First-principles data

formula, symmetry, method, K_0 [GPa], experiment
TcFe₆Si, Cmmm, r²SCAN, 176, -
Ba2AsI, R-3m, r2SCAN+rVV10, 28, -
Y₂C₂Te, C2/c, r²SCAN, 78, -
Zr₄NbZn₃, P4/mmm, r²SCAN, 112, -
Hf₂GeSi₃, C222₁, r²SCAN, 137, -
Ga₄SnSb₂Se, I4̄, r2SCAN+rVV10, 53, -
Sc2Mn3Al, C2, r²SCAN, 71, -
Sb₂Te₃, R3̄m, LDA, 44, bulk modulus 40 GPa (equation of state with B' = 4.0)